DFT-LDA gives Ag substituting for Ru in TaRu2Al in P4/mmm (1 in 16) (remark: doubtful: the average over energy may be far from the value at the Fermi level itself, and can even change the other way) a density of states within about 0.4 eV of the Fermi level of 0.333 states/eV per atom. r2SCAN meta-GGA gives the (001) surface of CoWP in Pnma (13.4 Å film) (remark: doubtful: the average over energy may be far from the value at the Fermi level itself, and can even change the other way) a density of states within about 0.2 eV of the Fermi level of 0.623 states/eV per atom. GGA-PBEsol gives the (10-10) surface of ThRhGa in P-62m (12.3 Å film) a work function of 3.03 eV. GGA-PBE predicts that HfTiN in Cmmm has an energy of formation of -1.40 eV per atom. MACE-MPA-0+D3(BJ) (machine-learned potential) predicts that Hg$_2$AlIn$_3$Te$_8$ in C2 has a bulk modulus of 31 GPa. GGA-PBEsol predicts that Mo$_2$GaC MAX phase in P6$_3$/mmc has a lattice constant a of 3.032 Å and a lattice constant c of 13.06 Å. As measured, it has a = 3.01, c = 13.18 Å (MAX phase). r2SCAN meta-GGA gives a Nb$_{Ta}$ center in TaMoC$_2$ in P$\bar{6}$m2 (with 11.1% niobium) a lattice constant a of 2.978 Å, a lattice constant c of 5.697 Å, a mean distance from the doped site to its 6 nearest neighbours of 2.276 Å and a change in volume per atom of 0.024 %. WC gives the YInN$_2$ (001) surface in I4$_1$/amd (thickness t = 11.6 Å) an electron affinity of 3.55 eV. PET-OMat-S (machine-learned potential) gives AlN in F-43m a bulk modulus of 190 GPa. In the lab, AlN (wurtzite, P63mc) shows a bulk modulus of 210 GPa (derived from measured elastic constants). HSE06+D3(BJ)-ATM predicts that ordered Cd$_{0.5}$Zn$_{0.5}$O in Pmm2 (ε$_{biaxial}$ = +1%, strain plane (100) in the ordered-cell basis) has a theoretical widest gap near the Fermi level of 1.339 eV and a theoretical gap between filled and empty levels of 1.339 eV. DFT-LDA gives PbI$_2$ in Cmce a hole mass (harmonic mean over directions) of 0.785 m_e. GGA-PBEsol gives a Va$_{Ge}^{0}$ center (site 2 of 2) in ordered Ge$_{1.5}$Si$_{1.5}$N$_4$ in C2 (calculated in a cell of 28 atoms) a mean outward shift of the defect site's first shell of neighbours of 0.069 Å and a largest shift of a host atom of 0.154 Å. revPBE predicts that In$_5$GaPAs$_5$ in Cm (remark: doubtful: it includes the strain energy of another functional's geometry) has an energy of formation of -0.26 eV per atom. PBE+D3(BJ) predicts that ordered WSe$_{1.75}$S$_{0.25}$ in R3m has a theoretical smallest direct gap of 1.339 eV. GGA-PBEsol gives In$_4$GaSbAs$_4$ in Imm2 an energy of formation of -0.18 eV per atom. r2SCAN+rVV10 gives an isolated sheet of PtTe in R$\bar{3}$m (1 ML) a theoretical band gap of 0.00 eV. As measured, bulk PtTe (R-3m) has a band gap of 0 eV (a metal, no gap). GGA-PBEsol gives HfWO$_4$ in P2$_1$ a bulk modulus of 258 GPa. HSE06@PBE predicts that the 4H-SiC (10$\bar{1}$0) surface (film thickness: 10.7 Å, termination: H) has a theoretical band gap of 3.57 eV. Experiment gives bulk SiC (4H, P63mc) a band gap of 3.3 eV. PBE+D3(BJ) predicts that a Va$_{Mo}^{0}$ center in ordered W$_{0.5}$Mo$_{0.5}$S$_2$ in P$\bar{3}$m1 (48 atoms per supercell, pure elements as reference) has a defect formation energy of 6.91 eV. PET-OMat-S (machine-learned potential) predicts that a Cu$_{Ni}$ center in MoNiP in P$\bar{6}$2m (1 of 9 replaced) has a substitution energy of 1.07 eV. GGA-PBE gives the delafossite CuYO$_2$ (11$\bar{2}$0) surface in R$\bar{3}$m (thickness t = 7.0 Å) a surface energy of 0.91 J/m². PET-OMat-S (machine-learned potential) predicts that a Pd$_{Se}^{0}$ center in PdSbSe in P2$_1$3 (24 atoms per supercell, pure elements as reference) has a defect formation energy of 0.88 eV. PET-OMat-S+D3(BJ) (machine-learned potential) gives Fe substituting for W (site 1 of 4) in W4S7Se in P3m1 (1 in 16) a substitution energy of 2.32 eV. GGA-PBEsol gives ilmenite LiNbO$_3$ a lattice constant a of 5.193 Å, a lattice constant c of 14.16 Å, a density of 4.456 g/cm³, a mean distance to the nearest neighbour of 1.936 Å and a mean distance from Li to its 6 nearest neighbours of 2.185 Å. As measured, LiNbO3 (R-3) has a = 5.212, c = 14.356 Å (powder, Powder X-ray Rietveld refinement). As measured, LiNbO3 (R3c) has a density of 4700 kg/m³ (single crystal, trigonal 3m).